First-principles data

Calculations on Cd$_{2}$YNbO$_{6}$ (space group Cc, #9) with MACE-MPA-0 (machine-learned potential) yield an arithmetic mean of the Voigt and Reuss shear moduli of 11.80 GPa, an E$_{Hill}$ of 33.34 GPa, a ν (Hill average) of 0.413, a longitudinal acoustic velocity (polycrystalline average) of 3.832 km/s, a shear sound speed (polycrystalline) of 1.474 km/s and a Debye temperature (elastic) of 200.1 K.
Calculations on ordered In$_{0.5}$Al$_{0.5}$Sb (space group P$\bar{4}$m2, #115) (ε_[100] = -0.5%, uniaxial) with DFT-PBEsol yield a calculated minimum direct band gap of 0.469 eV.
Calculations on ordered GeS$_{0.25}$Te$_{0.75}$ (space group Pm, #6) (biaxially strained by +2.25% in the (001) plane, cell otherwise fixed) with rev-vdW-DF2 yield an average nearest-neighbour interatomic distance of 2.727 Å, a minimum distance from Ge to its nearest neighbors of 2.496 Å and a first-shell Ge bond distance (max.) of 3.289 Å.
Calculations on a 2D slab of InI (in-plane uniaxial ε = +0.5%, ⊥ shortest lattice translation) with PET-OMAD-S (machine-learned potential) yield a lowest zone-center optical phonon frequency (negative if imaginary) of 24.47 cm-1.
With DFT-PBE, we obtain for BaNi$_{2}$P$_{2}$ (space group I4/mmm, #139) (ε$_{biax}$ = +1% in the (001) plane) a N(E) within ~0.2 eV of E$_{F}$ of 0.729 states/eV per atom, an energy difference ΔE with respect to the unstrained lattice of 1.191 meV atom⁻¹ and a mean in-plane stress (negative in compression) of 1.115 GPa.
Calculations on GeSi$_{7}$C$_{7}$Sn (space group P3m1, #156) (ε_[0001] = +1%, uniaxial) with GFN1-xTB (tight binding) yield a N(E) within ~0.4 eV of E$_{F}$ of 0.061 states/eV per atom, an energy difference ΔE with respect to the unstrained lattice of 1.270 meV atom⁻¹ and an applied uniaxial stress (σ > 0 for tension) of 3.178 GPa.
With DFT-PBEsol, we obtain for rock-salt InP (space group Fm$\bar{3}$m, #225) a N(E) within ~0.2 eV of E$_{F}$ of 0.525 states/eV per atom and an average electron speed at the Fermi level of 7.467 10⁵ m/s.
With DFT (LDA), we obtain for HfSi$_{5}$N$_{8}$ (space group I$\bar{4}$, #82) (remark: doubtful: it includes the strain energy of another functional's geometry) a ΔE$_{f}$ of -1.52 eV/atom.
With DFT-PBE, we obtain for wurtzite AlN (with the lattice vectors of WN) a calculated minimum direct band gap of 1.426 eV. In experiments on unstrained AlN (2H, P63mc), the band gap is 6.2 eV (300 K).
Calculations on In5GaP6 (space group P3m1) with DFT-PBE yield a reciprocal of the direction-averaged inverse hole effective mass of 0.147 mₑ.
Calculations on Li$_{2}$TaNbO$_{6}$ (space group Amm2, #38) (ε$_{biax}$ = +1.5% in the (100) plane) with DFT-PBEsol (remark: doubtful) yield an electron effective mass m* of 2.73 mₑ.
With DFT-PBE, we obtain for HfTi3Si2Ge2 (space group Pm) (-1.2% uniaxial strain along [100]) a N(E) within ~0.2 eV of E$_{F}$ of 0.292 states/eV per atom, an energy difference ΔE with respect to the unstrained lattice of 1.752 meV atom⁻¹ and an applied uniaxial stress (σ > 0 for tension) of -2.925 GPa.
Calculations on GaAlS$_{3}$ (space group Cc, #9) (biaxially strained by +1.5% in the (001) plane, cell otherwise fixed) with DFT (r2SCAN) yield an average nearest-neighbour interatomic distance of 2.236 Å, a minimum distance from Al to its nearest neighbors of 2.187 Å and a first-shell Al bond distance (max.) of 2.311 Å.
With DFT (LDA), we obtain for In5Cl9 (space group R-3c) (at 6 GPa) a calculated minimum direct band gap of 1.956 eV.
Calculations on MnAu2 (space group I4/mmm) with rSCAN yield a total magnetic moment per atom of 1.40 μB/atom. Experiment gives MnAu2 (I4/mmm) a saturation moment per atom of 1.16 μB (in a saturating field, field-induced ferromagnetic state, above 20 kOe).
Calculations on ordered Sn$_{0.25}$Si$_{0.75}$ (space group R3m, #160) (ε_[11$\bar{2}$0] = +0.5%, uniaxial) with GFN1-xTB (tight binding) yield a lowest zone-center optical phonon frequency (negative if imaginary) of 56.97 cm-1.
With SevenNet-0 (machine-learned potential), we obtain for ThNa₂F₆ (space group P6̄2m) an average volume per atom of 13.6 A^3/atom.
Calculations on LiAg7 (space group Fm-3m) with PET-OMAD-S (machine-learned potential) yield a lowest zone-center optical phonon frequency (negative if imaginary) of 71.41 cm-1.
With DFT-PBE, we obtain for NaNiTe$_{2}$ (space group C2/c, #15) a calculated bandgap of 0.00 eV.
Calculations on a 2D slab of Hf$_{2}$Pt$_{2}$Se$_{3}$S$_{5}$ (both in-plane lattice constants changed by +0.75%) with AM05 yield an E$_{vac}$ − E$_{VBM}$ of 5.68 eV.
With PET-OMat-S (machine-learned potential), we obtain for ZnTe (space group F-43m) (+1% biaxial strain in the (001) plane) an average volume per atom of 29.8 A^3/atom. In the lab, unstrained ZnTe (F-43m) shows a volume of 28.22 Å³/atom (diffraction).
With PBE0@PBE, we obtain for a 2D slab of CdTeMoO$_{6}$ (in-plane uniaxial ε = -1.5%, ⊥ shortest lattice translation) an E$_{vac}$ − E$_{VBM}$ of 9.27 eV.
Calculations on SrAl$_{2}$PbO$_{6}$ (space group R32, #155) with DFT-PBEsol yield a volumetric mass density of 6.935 g/cc, an average nearest-neighbour interatomic distance of 1.982 Å, an a of 5.316 Å, a unit-cell parameter c of 13.05 Å and an average nearest-neighbor distance at the 3-coordinate Pb site of 2.176 Å.
With DFT-PBEsol, we obtain for WV$_{3}$N$_{4}$ (space group P$\bar{3}$m1, #164) an average volume per atom of 8.8 A^3/atom.
Calculations on Re₂NbZr (space group C2/m) with DFT-PBEsol yield an average volume per atom of 16.4 A^3/atom.
Calculations on a 2D slab of ordered In$_{0.5}$Ga$_{0.5}$Te with rSCAN (remark: doubtful) yield an electron affinity (EA) of 4.02 eV.
With PBE+D3(BJ), we obtain for AlBNP (space group P$\bar{6}$m2, #187) a reciprocal of the direction-averaged inverse hole effective mass of 1.001 mₑ.
With DFT-PBEsol, we obtain for CaAl2HfO6 (space group P4/mmm) a reciprocal of the direction-averaged inverse hole effective mass of 0.802 mₑ.
Calculations on Sr$_{3}$HfSn$_{2}$O$_{9}$ (space group P4/mmm, #123) with DFT-PBEsol yield a reciprocal of the direction-averaged inverse hole effective mass of 1.405 mₑ.
Calculations on NaNbOH$_{3}$ (space group P$\bar{1}$, #2) (under 3 GPa pressure) with DFT-PBEsol yield a N(E) within ~0.4 eV of E$_{F}$ of 0.172 states/eV per atom.
Calculations on FePd (space group R$\bar{3}$m, #166) with DFT-PBEsol yield an average volume per atom of 13.3 A^3/atom.
With PET-OMat-S (machine-learned potential), we obtain for SrPdZnGe$_{2}$ (space group I$\bar{4}$m2, #119) (ε_[100] = -1.5%, uniaxial) an energy difference ΔE with respect to the unstrained lattice of 1.171 meV atom⁻¹ and an applied uniaxial stress (σ > 0 for tension) of -1.210 GPa.